| Crystal | Space group | Case | Theory | Result | observed |
|---|---|---|---|---|---|
| Sc2(CN2)3 (scandium carbodiimide) | C2/m, monoclinic | gap: own, wavelength: 589, thickness: 500 | r2SCAN with independent particles and r2SCAN's gap, at long wavelengths | long-wave refractive index by independent particles 2.16; long-wave birefringence by independent particles 0.895 | - |
| K3BN2 | P42/mnm, tetragonal | - | an independent-particle absorption spectrum (r2SCAN+rVV10, shifted to HSE06's gap) | photon energy at which absorption reaches 1 per μm 3.38 eV; electronic permittivity by independent particles 3.19; spread of the onset of absorption between polarisations 0.12 eV; computed height of the onset of absorption above the band gap 0.91 eV | - |
| K5LiSb2 | P63/mmc, hexagonal | - | r²SCAN | volume 41 Å³ per atom | - |
| Nb2O4BrF | Cm, monoclinic | - | r2SCAN+D4 | volume 16 Å³ per atom | - |
| PbSnS2 | R3m | - | r2SCAN+rVV10 | density 6.41 g/cm³; energy above competing phases 54 meV/atom; cohesive energy 3.72 eV/atom | PbSnS2 (teallite, Pnma): density 6.36 g/cm³ |
| HgInAlTe4 | I-4, tetragonal | - | DD-RSH-CAM with spin-orbit coupling | computed band gap 1.4 eV | - |
| Tl2V4O10(TeO3) | P1, triclinic | - | HSE | computed least direct gap 3.00 eV | - |
| AlH3 | R-3c | - | r²SCAN | volume 8 Å³ per atom | AlH3 (Pnnm): volume 9.52 Å³/atom (293 K, diffraction) |
| Y2Mg2Zn | I4/mmm | - | r²SCAN | volume 25 Å³ per atom | - |
| KAcO2 | R-3m | - | r²SCAN | static permittivity 17 | - |
| Sr2SnO4 (strontium orthostannate) | Cmce, orthorhombic | - | r²SCAN | density 5.71 g/cm³; energy above competing phases -10 meV/atom; cohesive energy 5.24 eV/atom | - |
| TiSnSb | Fmmm, orthorhombic | - | r²SCAN | density 7.33 g/cm³; energy above competing phases 82 meV/atom; cohesive energy 3.79 eV/atom; states at Fermi level 0.51 per eV per atom | - |
| Li2V5Os | P-4m2, tetragonal | - | r²SCAN | computed band gap 0.0 eV | - |
| Pd2ZrGa | Fm-3m, cubic | - | r²SCAN | energy of formation -0.7 eV per atom | - |
| BaSiN2 | I-42d, tetragonal | - | PBE0 | band gap by PBE0 3.98 eV | BaSiN2 (Cmce): band gap 4.1 eV (powder, diffuse reflectance) |
| K2Lu2HfO6 | C2/m, monoclinic | gap: HSE06, wavelength: 589, thickness: 500 | an independent-particle absorption spectrum (r2SCAN+rVV10, shifted to HSE06's gap) | Abbe number 47.1 | - |